Simulation summary

formula	symmetry	system	theory	remark	ω_max(Γ) [cm⁻¹]	experiment
Cr2 Mo1 N4 W1	#8	-	PET-OMat-S (machine-learned potential)	without LO-TO splitting	654	-
O6 Si2 Ti1	#5	-	PBE	without LO-TO splitting	1094	-
α-SrSi₂	-	+2.25% biaxial strain in the (001) plane	r2SCAN	without LO-TO splitting	402	-
Au1 Fe3 Zn2	#164	-	SevenNet-l3i5 (machine-learned potential)	without LO-TO splitting	209	-
B2 YRh	Pm-3m	-2.25% uniaxial strain along [001]	PBEsol	without LO-TO splitting	149	-
ScInO3	R32	-	PBEsol	without LO-TO splitting	611	-
Bi1 Ga1 Pt2	#59	-	PET-OMat-S (machine-learned potential)	without LO-TO splitting	194	-
zinc blende GaP	#216	-	PBEsol	without LO-TO splitting	357	highest zone-centre phonon 365 cm⁻¹ (zincblende, quoted experimental phonon frequency)
Mg1 Sc2 Tl1	#225	on the lattice of Li2MgTl	PBE	without LO-TO splitting	294	-
anatase TiO2	I41/amd	+2% biaxial strain in the (001) plane, other dimensions held	PBEsol	without LO-TO splitting	567	unstrained TiO2 (anatase, I41/amd): highest zone-centre phonon 639 cm⁻¹ (powder, Raman)
ordered Mg₀.₅Zn₀.₅Se	#26	-	LDA	without LO-TO splitting	305	-
FeCo2Ni	P4/mmm	-	PET-OMat-S (machine-learned potential)	without LO-TO splitting	275	-
Ni1 Si2 Ti1	#123	+1.5% biaxial strain in the (001) plane	PBEsol	without LO-TO splitting	404	-
GeSi3	P-4m2	-3% biaxial strain in the (100) plane	MACE-MPA-0 (machine-learned potential)	without LO-TO splitting	441	Si0.75Ge0.25 (diamond-type random alloy, Fd-3m): highest zone-centre phonon 502 cm⁻¹ (film, 300 K, Raman scattering)
zinc blende InSb	#216	-	LDA	without LO-TO splitting	180	highest zone-centre phonon 180 cm⁻¹ (zinc blende, Raman spectroscopy)
α-quartz GeO₂	#152	-	PBEsol	without LO-TO splitting	902	highest zone-centre phonon 960 cm⁻¹ (Raman)
Ca2 O6 Sn1 Ti1	#123	-	PBE	without LO-TO splitting	788	-
Cu2 Pt1	#164	+1.5% biaxial strain in the (0001) plane, other dimensions held	PET-MAD-S 1.6 (machine-learned potential)	without LO-TO splitting	229	-
β-Sn₃N₄	-	-	PBEsol	without LO-TO splitting	761	-
Sb2 Te3	#166	+1.5% uniaxial strain along [11-20]	PBE+D3(BJ)	without LO-TO splitting	166	unstrained Sb2 Te3 (rhombohedral, R-3m): highest zone-centre phonon 165 cm⁻¹ (Raman spectroscopy)
GeSi5	Imm2	+1% uniaxial strain along [001]	PBEsol	without LO-TO splitting	497	-
F1 N1 Zr1	#216	-	PBEsol	without LO-TO splitting	521	-
O6 Sr2 Ti1 Zr1	#99	-	PBEsol	without LO-TO splitting	810	-
Al1 O3 Y1	#156	at 6 GPa	vdW-DF-cx	without LO-TO splitting	695	-